DFT results

C11H18N4O2S2 (No. 2) by r2SCAN + spin-orbit coupling -> r2SCAN gap with SOC 2.68 eV
Pb2HgO2BrCl (No. 8) by r2SCAN + spin-orbit coupling -> r2SCAN gap with SOC 2.42 eV
Tl2ThI2Br4 (No. 12) by r2SCAN + spin-orbit coupling -> r2SCAN gap with SOC 3.37 eV
RhI2Cl (No. 12) by r2SCAN + spin-orbit coupling -> r2SCAN gap with SOC 1.05 eV
Rb2HgSnBr6 (R-3) by r2SCAN + spin-orbit coupling -> r2SCAN gap with SOC 0.64 eV
Rb4Re6S13 (No. 15) by r2SCAN + spin-orbit coupling -> r2SCAN gap with SOC 1.54 eV
WS2 (No. 187) by r2SCAN + spin-orbit coupling -> r2SCAN gap with SOC 1.17 eV [lab value: WS2 (P-6m2): optical gap = 1.98 eV (film, 1 layer, 300 K, photoluminescence)]
C12H10Br4 (No. 2) by r2SCAN + spin-orbit coupling -> r2SCAN gap with SOC 3.67 eV
TlHgIF2 (No. 11) by r2SCAN + spin-orbit coupling -> r2SCAN gap with SOC 1.54 eV
NaTlCeS3 (No. 11) by r2SCAN + spin-orbit coupling -> r2SCAN gap with SOC 0.62 eV
LaNb3O9 (No. 5) by r2SCAN + spin-orbit coupling -> r2SCAN gap with SOC 2.59 eV [lab value: LaNb3O9 (perovskite): band gap = 3.22 eV]
Ca2(O2)F2 (No. 12) by r2SCAN + spin-orbit coupling -> r2SCAN gap with SOC 3.34 eV
Ag3BiF6 (No. 14) by r2SCAN + spin-orbit coupling -> r2SCAN gap with SOC 2.49 eV
KCaScCl6 (P-31c) by r2SCAN + spin-orbit coupling -> r2SCAN gap with SOC 4.65 eV
Cd6NiO8 (No. 225) by r2SCAN + spin-orbit coupling -> r2SCAN gap with SOC 0.79 eV
C13H11Br2NO3S2 (No. 2) by r2SCAN + spin-orbit coupling -> r2SCAN gap with SOC 1.86 eV
SbH4PO4F6 (No. 15) by r2SCAN + spin-orbit coupling -> r2SCAN gap with SOC 5.31 eV
BaCu2TiS4 (No. 23) by r2SCAN + spin-orbit coupling -> r2SCAN gap with SOC 0.87 eV
C12H11NO3 (No. 7) by r2SCAN + spin-orbit coupling -> r2SCAN gap with SOC 3.32 eV
Sr2SnS4 (No. 14) by r2SCAN + spin-orbit coupling -> r2SCAN gap with SOC 2.35 eV
Rb2H2Te (No. 15) by r2SCAN + spin-orbit coupling -> r2SCAN gap with SOC 3.46 eV
Na6BaI8 (Fm-3m) by r2SCAN + spin-orbit coupling -> r2SCAN gap with SOC 4.06 eV
C6H4O2NCl (P-1) by r2SCAN + spin-orbit coupling -> r2SCAN gap with SOC 3.65 eV
S2BrCl (No. 1) by r2SCAN + spin-orbit coupling -> r2SCAN gap with SOC 2.14 eV
C8H26O4Pt2 (No. 2) by r2SCAN + spin-orbit coupling -> r2SCAN gap with SOC 3.37 eV
AcMgIO6 (P312) by r2SCAN + spin-orbit coupling -> r2SCAN gap with SOC 3.34 eV
CdSiN2 (No. 122) by r2SCAN + spin-orbit coupling -> r2SCAN gap with SOC 2.18 eV
Cs2LiAsI6 (No. 225) by r2SCAN + spin-orbit coupling -> r2SCAN gap with SOC 1.45 eV
NaBaYBr6 (No. 163) by r2SCAN + spin-orbit coupling -> r2SCAN gap with SOC 4.75 eV
Na2Nb4O11 (No. 9) by r2SCAN + spin-orbit coupling -> r2SCAN gap with SOC 3.25 eV [lab value: Na2Nb4O11 (C2/c): band gap = 3.6 eV (powder)]
C10H6CdN10O6 (No. 15) by r2SCAN + spin-orbit coupling -> r2SCAN gap with SOC 1.63 eV
Cs2NaGaP2 (Ibam) by r2SCAN + spin-orbit coupling -> r2SCAN gap with SOC 1.73 eV